Formula & Symmetry & Case & Functional & Remark & Result & measured \\
\hline
ordered Mg$_{0.5}$Zn$_{0.5}$O & No. 115 & at 10 GPa & GW (G₀W₀@PBEsol) & - & theoretical band gap 4.0 eV & Mg0.5Zn0.5O (alloy, P63mc): band gap 4.5 eV (film) \\
LiCAF & No. 162 & - & PET-MAD-S 1.6+D3(BJ) (machine-learned potential) & - & volume 12 Å³ per atom & LiCaAlF6 (P-31c): volume 11.63 Å³/atom (diffraction) \\
Mn1 Pb1 S1 Te1 & No. 160 & - & DFT (PBE) & not the ground state & largest spin moment on one atom 4.770 μB & - \\
Mg2 Pd1 Zn1 & No. 123 & -2% uniaxial strain along [110] & DFT (PBE) & - & volume 17 Å³ per atom & - \\
ordered In$_{0.75}$Ga$_{0.25}$N & No. 6 & - & r2SCAN+D4 & - & volume 14 Å³ per atom & - \\
Al1 In2 P1 Sb2 & No. 8 & -0.8% biaxial strain in the (001) plane & optB88-vdW & - & volume 30 Å³ per atom & - \\
copper(II) chloride & - & isolated sheet, +1% biaxial strain in its plane & DFT (PBE) & - & ionization potential 6.6 eV & - \\
Al5 In2 P7 & No. 160 & - & DFT (PBE) & - & hole mass (harmonic mean over directions) 0.362 m_e & - \\
Fe1 Mo1 Si2 & No. 4 & +2% biaxial strain in the (001) plane & DFT (PBEsol) & - & longest distance from Mo to its first shell of neighbours 2.893 Å; strain normal to the (001) plane -1.867 % & - \\
CdZnSe2 & P3m1 & - & HSE06@PBE & - & theoretical band gap 1.6 eV & CdZnSe2 (alloy, F-43m): band gap 2.1 eV (experimental value quoted from Adachi's 2009 compilation) \\
ordered Ga$_{0.5}$Al$_{0.5}$N & No. 156 & -3.6% biaxial strain in the (0001) plane & HSE06@PBE & - & theoretical band gap 3.9 eV & - \\
chromium(III) telluride & No. 148 & - & PET-OMat-S (machine-learned potential) & - & shear modulus (Hill average) 26.55 GPa; Young's modulus (Hill average) 63.20 GPa; elastic constant C11 71.07 GPa; elastic constant C12 17.10 GPa; elastic constant C13 19.98 GPa; elastic constant C33 51.90 GPa & - \\
Hg4S3Te & I-42m & +2.4% biaxial strain in the (001) plane & Stillinger-Weber (force field) & - & volume 28 Å³ per atom & - \\
theta-TaN & P-6m2 & +1.2% uniaxial strain along [0001] & DFT (PBEsol) & - & density of states within about 0.2 eV of the Fermi level 0.032 states/eV per atom; energy relative to the unstrained cell 3.828 meV/atom; uniaxial stress, positive in tension 9.466 GPa & - \\
A15 V$_{3}$Pt & - & +3% uniaxial strain along [001], other dimensions held & DFT (PBE) & - & density of states within about 0.2 eV of the Fermi level 1.423 states/eV per atom; energy relative to the unstrained cell 14.27 meV/atom; uniaxial stress, positive in tension 10.80 GPa & - \\
Ga3BIn & Pm-3m & - & MACE-MPA-0 (machine-learned potential) & - & formation energy 0.3 eV per atom & - \\